HSE06 predicts that GaAl2N3 [P-3m1] (external pressure of 6 GPa) has a computed band gap of 4.5 eV. In the lab, GaAl2N3 (alloy, P63mc) shows a band gap of 4.87 eV (film, optical transmittance and reflectance). r²SCAN gives GaGe2P [I-42d] a density of 4.709 g/cm³, a mean distance to the nearest neighbour of 2.402 Å, a lattice constant a of 5.594 Å, a lattice constant c of 11.09 Å and a mean distance from the P site to its 4 nearest neighbours of 2.388 Å. r²SCAN gives indium(III) sulfide [C2/c] (remark: without LO-TO splitting) a highest zone-center phonon of 318 cm⁻¹. Measurements on In2S3 (beta, I41/amd) find a highest zone-centre phonon of 368 cm⁻¹ (300 K, Raman). HSE03+SOC gives WTiMo2Te8 [Pmm2] (at 0.5 GPa) a density of states within about 0.4 eV of the Fermi level of 0.349 states/eV per atom. r²SCAN50 gives ordered Mg0.4Zn0.6S0.4Se0.6 [R3m] a volume of 23 Å³ per atom. LDA predicts that Mg2AgGaTe4 [I-42m] has an elastic Debye temperature of 183.5 K. LDA gives ordered Si0.5Ge0.375Sn0.125 [Pm] a formation energy of 0.1 eV per atom. r²SCAN+rVV10 predicts that tungsten(VI) oxide [P-421m] (-2.25% (100) biaxial strain) (remark: doubtful: the cells may differ in a second way, such as a distortion that only some of them made, so their differences needn't come from the stated change) has an energy relative to the unstrained cell of -2.519 meV/atom. HSE06 gives W3Mo6Mn2Cr [Imm2] a density of states within about 0.4 eV of the Fermi level of 0.502 states/eV per atom and an energy of mixing from WMo2Cr and WMo2Mn in the F-43m structure of -6.913 meV/atom. HSE12 predicts that β-bismuth tetratitanate (+0.5% [010] uniaxial strain) has a computed band gap of 4.0 eV. Experiment gives unstrained Bi2Ti4O11 (monoclinic, C2/c) an optical gap of 3.24 eV (powder, UV-Vis diffuse reflectance). HSE12s gives NaLaSn2O6 [R3] (remark: doubtful) a computed smallest direct gap of 4.633 eV and a hole mass (harmonic mean over directions) of 1.564 m_e. PBEsol gives Sr2Mg2ZnAg3Si4 [Cm] a mean distance from Ag to its 7 nearest neighbours of 2.708 Å and a mean distance from Zn to its 7 nearest neighbours of 2.740 Å. PBEsol predicts that titanium monoselenide [P63/mmc] has a volume of 16 Å³ per atom. In experiments on it, the volume is 17.06 Å³/atom (diffraction). PBEsol predicts that Lu3InC6N12 [R3] has a static dielectric constant of 9. r²SCAN gives Sn3Ge3Se3STe2 [Cm] a volume of 27 Å³ per atom. PBEsol predicts that Ca3LaFe4C4 [I4mm] has a bulk modulus of 63 GPa. r²SCAN gives ordered Sc0.5Al0.5N [P-4m2] (+2% (001) biaxial strain) (remark: without LO-TO splitting) a highest zone-center phonon of 644 cm⁻¹. r²SCAN gives ZnSnF6 [R-3] (-3% biaxial strain in the (0001) plane) a lowest optical phonon at the zone centre (negative if imaginary) of 134.2 cm⁻¹, a mean electronic relative permittivity of 2.302, a long-wavelength refractive index (mean over directions) of 1.517 and a birefringence (extraordinary less ordinary index) of 0.021. WC gives Mg2LaNbO6 [R3] a hole mass (harmonic mean over directions) of 1.691 m_e. rSCAN gives IrPtNiAl3 [P4mm] (remark: doubtful: it includes the strain energy of another functional's geometry) a formation energy of -0.9 eV per atom. mBEEF predicts that V5W4 [P-3m1] has a volume of 14 Å³ per atom. r²SCAN gives ordered K1.5Rb0.5AgBi [Pm] (remark: without LO-TO splitting) a highest zone-center phonon of 166 cm⁻¹. optPBE-vdW predicts that Hg2Zn2SSe3 [R3m] has a formation energy of -0.4 eV per atom. PBEsol gives LuZrTi4Co6 [I4/mmm] a magnetic moment of 0.0 μB per atom. r²SCAN gives L12 TiIr3 [Pm-3m] a formation energy of -0.8 eV per atom. PBEsol predicts that RhAu [P4/mmm] has a magnetic moment of 0.1 μB per atom. PBEsol gives ordered AlP0.8As0.2 [I-4m2] a formation energy of -0.5 eV per atom. N12 predicts that Hf2CuGe [P4/mmm] has a density of states within about 0.2 eV of the Fermi level of 0.704 states/eV per atom and a mean Fermi velocity of 3.319 10⁵ m/s. HSE12s predicts that ordered Si0.5Ge0.25Sn0.25 [Cm] (-1% [010] uniaxial strain) has a computed band gap of 0.3 eV. PBEsol predicts that BeInAlTeSe3 [P1] (at 6 GPa) has a static dielectric constant of 11. WC gives B7P2As3Sb2 [R3m] a computed band gap of 0.4 eV. HSE06 predicts that ordered SnS0.8Te0.2 [C2/m] has a computed band gap of 0.0 eV.